First-principles data

Within WC, willemite-II Si₃N₄ (space group I4̄3d) is found to have a calculated widest gap near the Fermi level of 3.991 eV and a calculated gap between filled and empty levels of 3.991 eV. In experiments on Si3N4 (Fd-3m), the band gap is 5.05 eV.